With DFT (r2SCAN), we obtain for cesium gallium arsenide (Cs3Ga13As10) (R-3) a volume of 24.6 Å³/atom.
Calculations on nickel tin antimonide (Ni6SnSb) (P4/mmm) with DFT (r2SCAN) yield a formation energy of -0.06 eV/atom.
With DFT (PBEsol), we obtain for Sr2ThIr8PbGe6Si2 (P4/mmm) a formation energy of -0.63 eV/atom.
Calculations on bismuth indium oxide (BiInO3) (Pnma) with DFT (r2SCAN) yield a shear modulus of 42 GPa and a Young's modulus of 108 GPa.
Calculations on the (010) facet of barium tin oxide (Ba8SnO6) (Cmcm) with RPBE yield an adsorption energy of C by RPBE of 3.92 eV.
With hybrid DFT (HSE06), we obtain for InPO4 (Pnma) (carriers: electrons) an electron mass in HSE06, in the lightest direction of 0.41 mₑ, an electron mass in HSE06, in the heaviest direction of 0.43 mₑ, an assured density-of-states mass of the electrons in HSE06 of 0.42 mₑ, a complexity factor of the electrons in HSE06 of 1, an assured complexity factor of the electrons in HSE06 of 1 and a least vertical distance from the electrons' band to the next, near its edge, in HSE06 of 1.76 eV.
Calculations on RbCa2Mo2ReO12 (C2/c) with DFT (r2SCAN) yield a shear modulus of 25 GPa and a Young's modulus of 66 GPa.
With hybrid DFT (HSE06), we obtain for copper vanadium molybdenum sulfide (Cu2V2Mo7S18) (C2/m) a calculated band gap of 1.23 eV.
Calculations on titanium tin oxide (Ti7Sn3O20) (Cmmm) with hybrid DFT (HSE06) yield a calculated least direct gap of 3.30 eV and a calculated band gap with spin-orbit coupling of 3.30 eV.
Calculations on Mg2Pt3B (P4332) with DFT (r2SCAN) yield a volume of 14.1 Å³/atom.
Calculations on LiMg3InO5 (Cmcm) with G0W0@r²SCAN, before the exciton yield a calculated band gap by G0W0, before the exciton of 5.22 eV.
With DFT (r2SCAN), we obtain for an ordered Ge0.5Si0.5(01-12) slab (R-3m) a surface energy of 1.22 J/m2.
With r²SCAN+rVV10, we obtain for BiAs3O6 (P-3) a volume of 17.1 Å³/atom.
With hybrid DFT (HSE06), we obtain for Zn(OH)F (Pnma) a calculated band gap of 4.87 eV. As measured, Zn(OH)F (Pna21) has an optical gap of 3.6 eV (298 K, direct transition assumed in Tauc analysis, UV-Vis Tauc plot).
Calculations on tantalum aluminum boride (TaAlB4) (Immm) with DFT (r2SCAN) yield a volume of 8.9 Å³/atom.
With DFT (r2SCAN), we obtain for Sc4Ge3 (I-43d) a formation energy of -0.93 eV/atom.
With an estimate of Ce³⁺'s light (PBEsol ΔSCF and a learned potential's force constants), we obtain for CaGe4O9 (C2) an estimated Stokes shift of Ce³⁺ of 0.31 eV and an estimated width of each of Ce³⁺'s two emission bands at 300 K of 236 meV.
With hybrid DFT (HSE06), we obtain for In3SbAs2 (Cmc2_1) a calculated least direct gap of 0.42 eV and a calculated band gap with spin-orbit coupling of 0.25 eV.
With DFT (r2SCAN), we obtain for Sr4Sb2O (Pnma) a density of 4.44 g/cm³, an energy above competing phases of 72 meV/atom and a cohesive energy of 3.90 eV/atom.
Calculations on EuAg7Cd4InSn3Te12S4 (P1) with r²SCAN+rVV10 yield a volume of 30.9 Å³/atom.
With HSEsol, we obtain for GdGe26Si26Bi (R3m) a density of 4.29 g/cm³ and an energy above competing phases of 90 meV/atom.
Calculations on Ca3Pb4S7 (R3) (carriers: holes) with HSE06 with spin-orbit coupling where it matters, at 300 K yield a density-of-states mass of the holes in HSE06 of 0.98 mₑ.
With DFT (r2SCAN), we obtain for MgSc3ZrN5 (Cm) a density of 4.67 g/cm³, an energy above competing phases of 1 meV/atom and a cohesive energy of 6.29 eV/atom.
Calculations on an alpha-Co(10-10) slab (P6_3/mmc) with DFT (r2SCAN) yield a work function of 4.74 eV. Measurements on Co (P63/mmc) find a work function of 5 eV (approximate mid-value of reported values).